First-principles data

| Formula | Symmetry | System | expt. | Functional | Remark | Highest Γ-point phonon frequency [cm-1] |
|---|---|---|---|---|---|---|
| alpha-PbO | - | - | - | DFT (LDA) | without LO-TO splitting | 429 |
| ScSbSe2Te | R3m | - | - | DFT (LDA) | without LO-TO splitting | 257 |
| Al2AsSb | P3m1 | - | - | DFT-PBE | without LO-TO splitting | 345 |
| LiMgBi | P4/nmm | - | - | DFT-PBEsol | without LO-TO splitting | 331 |
| Cd2SSe | R3m | - | - | DFT-PBE | without LO-TO splitting | 276 |
| CsCl-type LiHg | Pm-3m | - | - | DFT-r2SCAN | without LO-TO splitting | 261 |
| GaIn3Sb4 | Amm2 | - | - | DFT-PBEsol | without LO-TO splitting | 195 |
| ZnGeN2 | R3m | ε_biax = +1.6% in the (0001) plane | unstrained ZnGeN2 (Pna21): highest zone-centre phonon 785.9 cm⁻¹ (single crystal, polarized micro-Raman) | DFT (LDA) | without LO-TO splitting | 770 |
| Zintl phase NaTl | - | - | - | DFT-PBEsol | without LO-TO splitting | 171 |
| HfSnO4 | P-421m | - | - | DFT-PBEsol | without LO-TO splitting | 770 |
| AgCu2In | Pm | - | - | SevenNet-l3i5 (machine-learned potential) | without LO-TO splitting | 186 |
| Ga3ScAl2N6 | P31m | - | - | PET-OMat-S (machine-learned potential) | without LO-TO splitting | 711 |
| InGaP2 | P3m1 | -4.5% biaxial strain in the (0001) plane, other dimensions held | unstrained InGaP2 (alloy, F-43m): highest zone-centre phonon 372 cm⁻¹ (infrared transmission) | MACE-MPA-0+D3(BJ) (machine-learned potential) | without LO-TO splitting | 401 |
| B2 NiAl | - | - | - | DFT (LDA) | without LO-TO splitting | 309 |
| MgZnSe2 | P3m1 | ε_biax = -0.8% in the (0001) plane | - | PBEsol+D3(BJ) | without LO-TO splitting | 315 |
| InGa2N2Sb | P3m1 | - | - | PBE+D3 | without LO-TO splitting | 616 |